According to GGA-PBEsol, substitutional Si on the Al site (Si(Al)) (13-fold site) in Ti6Pt7Al16 (Fm-3m, No. 225) (1 in every 16 substituted) has a ΔE_sub of 0.96 eV.
According to HSE03, La substituting for Y (next to 6 S) in Y6Se2S3 (C2/m) (1 in 18) has a density of states within about 0.4 eV of the Fermi energy of 0.529 states/eV per atom.
At the GGA-PBEsol level, the (101) facet of SrGaAlSe4 (P4/nbm, No. 125) (thickness t = 4.8 Å) shows a specific surface energy of 0.32 J/m2.
Measurements on undoped PbS0.5Se0.5 (alloy, Fm-3m) find a band gap of 0.33 eV (300 K). At the vdW-DF level, Br substituting for S (site 2 of 3) in Pb2SSe (Pm) (1 in 6) shows a calculated widest band gap in the vicinity of the Fermi level of 0.321 eV and a calculated E_LUMO − E_HOMO of 0.000 eV.
According to GGA-PBEsol, a neutral Hf-on-Ti antisite (3-fold site) in HfTi3C2 (P63/mmc) (48-atom cell, from the pure elements) has an E_form of 0.16 eV.
According to r²SCAN, FrCrSe2 (R-3m, No. 166) has a net spin moment of 0.75 μ_B/atom.
According to GGA-PBEsol, the (001) facet of Hf2TiN2 (C2/m, No. 12) (thickness t = 16.9 Å) has a density of states within about 0.2 eV of the Fermi energy of 0.537 states/eV per atom.
According to r²SCAN, Ca substituting for Na in Cs2NaYbCl6 (Fm-3m) (1 in 4) has a ΔE_sub of 1.10 eV.
According to r²SCAN, substitutional Sn on the In site (Sn(In)) (site 1 of 4) in In4GaAlSb6 (C2, No. 5) (1 in every 12 substituted) has an a of 8.141 Å, a cell parameter along the b axis of 24.44 Å, a c of 3.184 Å, a mean dopant-site bond length (CN = 6) of 3.078 Å and a lattice volume change on a per-atom basis of 0.299 %.
According to GGA-PBEsol, the (100) surface of CrRh2Co (I4/mmm) (5.6 Å film) (remark: doubtful) has a specific surface energy of 2.97 J/m2.
According to HSE, a neutral Al-on-Cu antisite defect (Al(Cu)) in IrCuAl2 (Cmme, No. 67) (supercell of 32 atoms) has a density of states within about 0.4 eV of the Fermi energy of 0.170 states/eV per atom.
At the HSE level, the (11-20) facet of CaCuSb (P6_3/mmc, No. 194) (thickness t = 6.6 Å) (remark: doubtful: it includes the strain energy of another functional's geometry) shows a specific surface energy of 0.91 J/m2.